We ran HSEsol on NaZnAlSb2 (I-4m2) and found that its calculated minimum direct energy gap is 0.11 eV and its ρ is 4.53 g cm⁻³.

When LiCdAlF6 (R-3) is calculated with HSE06, the calculated minimum direct energy gap is 7.23 eV.

We ran r2SCAN+rVV10 on BaHfN2 (P4/nmm) and found that its calculated minimum direct energy gap is 1.65 eV. When BaHfN2 (P4/nmm) is measured, the smallest direct gap is 2.18 eV (298 K, diffuse reflectance).

We ran HSE06 on Tl2PbHgSe4 (I-42m) and found that its calculated minimum direct energy gap is 0.74 eV.

When K4TlI5 (I4/m) is calculated with HSE06, the calculated minimum direct energy gap is 4.10 eV.

We ran HSE06 on La2HfSe5 (Pnma) and found that its calculated minimum direct energy gap is 1.43 eV and its calculated energy gap including spin-orbit interaction is 1.31 eV.

When CuIn2AsTe2 (I-4m2) is calculated with HSE06, the calculated minimum direct energy gap is 0.60 eV, the ρ is 5.78 g cm⁻³ and the ΔE vs. competing phases is 2 meV atom⁻¹.

When ThSiN3 (P21/c) is calculated with HSE06, the calculated minimum direct energy gap is 1.60 eV.

When NbXeBr5 (P-1) is calculated with HSE06, the calculated minimum direct energy gap is 2.53 eV.

We ran HSE06 on KH (Fm-3m) and found that its calculated minimum direct energy gap is 4.50 eV.

When Ni2O2(OH) (Cmc21) is calculated with r2SCAN+U, the calculated minimum direct energy gap is 1.16 eV.

We ran PBE0 on AcNbO4 (I41/a) and found that its calculated minimum direct energy gap is 6.93 eV and its ρ is 6.98 g cm⁻³.

When RbNaCrN2 (P-1) is calculated with r2SCAN, the calculated minimum direct energy gap is 0.79 eV.

When CsLiZnCl4 (I-4) is calculated with PBE, the calculated minimum direct energy gap is 4.90 eV.

We ran HSE06 on BiSb2S2 (C2/m) and found that its calculated minimum direct energy gap is 0.68 eV.

When LiBeBO3 (P21) is calculated with HSE06, the calculated minimum direct energy gap is 9.98 eV.

When BiMg2O2(AsO4) (Cmcm) is calculated with HSE06, the calculated minimum direct energy gap is 4.85 eV.

When PbBiSe2F (Pnma) is calculated with HSE06, the calculated minimum direct energy gap is 1.86 eV.

We ran HSEsol on cinnabar (HgS) (P3121) and found that its calculated minimum direct energy gap is 2.38 eV, its ρ is 8.09 g cm⁻³ and its ΔE vs. competing phases is 18 meV atom⁻¹. Experiment gives it a band gap of 2.0 eV (hexagonal, 300 K) and a density of 8.12 g/cm³ (cinnabar, 293 K).

We ran r2SCAN+U on BaFe2O4 (P6322) and found that its calculated minimum direct energy gap is 3.72 eV.

When AlBO3 (P21/c) is calculated with HSE06, the calculated minimum direct energy gap is 7.99 eV.

We ran HSE06 on LiCuO (F-43m) and found that its calculated minimum direct energy gap is 0.40 eV.

We ran HSE06 on Pm2MgO4 (Pbam) (remark: 4f levels left out) and found that its calculated minimum direct energy gap is 3.86 eV.

We ran HSE06 on Ca3Ir(CN)3 (P63/m) and found that its calculated minimum direct energy gap is 1.78 eV.

We ran HSE06 on AgSbBr4 (P2/m) and found that its calculated minimum direct energy gap is 2.24 eV.

We ran HSE06 on AcTeI (P4/nmm) and found that its calculated minimum direct energy gap is 1.41 eV.

When P2TeO7 (P21) is calculated with HSE06, the calculated minimum direct energy gap is 5.79 eV.

We ran HSE06 on RhBO3 (R-3c) and found that its calculated minimum direct energy gap is 3.27 eV.

When HfO2 (I4/m) is calculated with HSE06, the calculated minimum direct energy gap is 6.43 eV. When HfO2 (monoclinic, P21/c) is measured, the smallest direct gap is 5.61 eV (powder, 300 K, diffuse reflectance).

We ran r2SCAN on SiO2 (I-42d) and found that its calculated minimum direct energy gap is 6.55 eV. Experimentally, SiO2 (P42/mnm) has an optical gap of 8.75 eV (single crystal, 290 K, optical absorption threshold).

When Li5GaO4 (P-42m) is calculated with r2SCANh, the calculated minimum direct energy gap is 5.57 eV, the ρ is 3.12 g cm⁻³ and the ΔE vs. competing phases is 123 meV atom⁻¹.

When CaLu2Ag2S5 (Cm) is calculated with HSE06, the calculated minimum direct energy gap is 3.27 eV.